Calculated properties

1. Ga2PSb (No. 122): HSE06 ΔEf -0.35 eV per atom
2. Ge5C3 (No. 8), biaxial ε∥ = -1%, (001) plane: r2SCAN+SOC density of states within about 0.2 eV of the Fermi energy 0.110 states/eV per atom
3. LaPtGe3 (No. 107), uniaxial strain ε = +3% along [001]: PBEsol density of states within about 0.2 eV of the Fermi energy 0.265 states/eV per atom, strain energy 5.916 meV atom⁻¹, uniaxial stress σ (positive in tension) 3.165 GPa
4. HgTe (F-43m), -2.4% biaxial strain in the (001) plane: WC lowest zone-centre optic mode frequency (negative when imaginary) 132.0 cm⁻¹
5. CaPtSn2Si (I4mm): HSE06 density of states within about 0.2 eV of the Fermi energy 0.192 states/eV per atom, VRH shear modulus G 31.62 GPa, isotropic Young's modulus in the Voigt–Reuss–Hill (VRH) scheme 84.08 GPa, elastic stiffness constant C11 116.7 GPa, elastic stiffness constant C12 54.94 GPa, elastic stiffness constant C13 68.60 GPa
6. KNbO3 (potassium metaniobate) (No. 38), biaxial ε∥ = +1.6%, (010) plane: PET-OMat-S+D3(BJ) (machine-learned potential) atomic volume 13.7 Å³ per atom; vs lab value: unstrained KNbO3 (Amm2): volume = 12.94 Å³/atom (diffraction)
7. Al4PAs3 (No. 25), uniaxial strain ε = -1.5% along [001]: PBEsol atomic volume 22.2 Å³ per atom
8. BeCd3TeS3 (No. 160): HSE06 (remark: doubtful: two programs disagree under PBEsol) cell parameter along the c axis 10.23 Å
9. ZrV2C2 (No. 166), in the TaV2C2 lattice: vdW-DF3-opt1 density of states within about 0.2 eV of the Fermi energy 0.462 states/eV per atom
10. LaNi2Si (No. 166): PBEsol average Fermi velocity 4.233 10⁵ m/s, unscreened plasma energy averaged over polarisation directions 4.938 eV, unscreened plasma energy in the basal plane 5.557 eV, intraband plasma energy for polarisation parallel to the c axis 3.377 eV, ρ0λ averaged over transport directions 11.05 10⁻¹⁶ Ω m², in-plane ρλ product 8.776 10⁻¹⁶ Ω m²
11. Si4GeSn3 (No. 215): BLYP atomic volume 28.4 Å³ per atom
12. ZnGePAs (No. 9): PET-OMAD-S+D3(BJ) (machine-learned potential) ΔEf -0.12 eV per atom